DFT results

compound; space group; observed; theory; calculated band gap E_g [eV]
triberyllium dinitride; #51; Be3N2 (Ia-3): band gap 3.8 eV (film, ellipsometry); r2SCAN; 3.4
yttrium vanadate; #36; YVO4 (I41/amd): band gap 3.7 eV (phosphor host, Eu activated); HSE06; 3.3
AlGaZnSe4; #82; -; r2SCAN+rVV10; 2.3
wurtzite-stannite CdCu2SiS4; -; band gap 2.45 eV (orthorhombic); HSE06 with spin-orbit coupling; 2.3
GaAuCaO4; #33; -; r2SCAN; 1.8
Mg2KSbTe; #62; -; HSE06+D3; 1.9
Ga2InMn4Hf2C3; #63; -; r2SCAN; 0.0
cupric metaphosphate; #15; -; HSE06; 4.6
Be4LiBN4; #166; -; r2SCAN; 2.5
VNb2O7; #15; -; r2SCAN+U+rVV10; 0.8
Ge2TeS6; #5; -; r2SCAN+rVV10; 0.5
Sr4Sb2Te; I-42d; -; r2SCAN+rVV10; 1.7